First-principles data

Within PBEsol, Ca2RuSnO6 (#87) is found to have a net magnetic moment of 0.20 μB per atom.

In experiments on MgNiFe4O8 (alloy, Fd-3m), the saturation moment per atom is 0.2132 μB (nanostructure, 5 K, SQUID saturation magnetization). MgNiFe4O8 (R3m) was studied in r2SCAN (remark: not the ground state), where its net magnetic moment equals 1.57 μB per atom.

TiAlP2 (P-4m2) was studied in BLYP, where its net magnetic moment equals 0.20 μB per atom.

barium ferroniobate (#123) (+2.4% uniaxial strain along [001]) was studied in PBEsol (remark: not the ground state), where its net magnetic moment equals 0.39 μB per atom.

Measurements on Fe3Si (D0_3 (AlFe3 type), Fm-3m) find a saturation moment per atom of 1.21 μB (6.5 K). Within LAK, triiron silicide (#221) is found to have a net magnetic moment of 2.01 μB per atom.

Within PBEsol, CrFeCuIn (P4mm) (at 4 GPa) (remark: not the ground state) is found to have a net magnetic moment of 1.19 μB per atom.

When LaMnSi2 (Cmcm) is measured, the saturation moment per atom is 0.45 μB (powder, 4.2 K, magnetisation extrapolated to infinite field). Within LAK, LaMnSi2 (#63) is found to have a net magnetic moment of 0.83 μB per atom.

CoCuAl2 (#156) was studied in PBE, where its net magnetic moment equals 0.28 μB per atom.

W13Co7Ni6 (#166) was studied in PBE, where its net magnetic moment equals 0.07 μB per atom.

Mg14CuMnO16 (P4/mmm) was studied in r2SCAN, where its net magnetic moment equals 0.16 μB per atom.

Within rSCAN, RhNi2Cu (#65) (remark: doubtful) is found to have a net magnetic moment of 0.37 μB per atom.

Within LDA, ScBiFe2O6 (#146) is found to have a net magnetic moment of 0.00 μB per atom.

Within r2SCAN, Mn2Zn2OF6 (#227) is found to have a net magnetic moment of 0.00 μB per atom.

Within PBE, PrMn3C2 (P6/mmm) (remark: doubtful) is found to have a net magnetic moment of 0.19 μB per atom.

rhodochrosite (MnCO3) (R-3c) was studied in LDA (remark: not the ground state), where its net magnetic moment equals 1.00 μB per atom.

Within PBE+U, CaMgCoF6 (P-31c) is found to have a net magnetic moment of 0.33 μB per atom.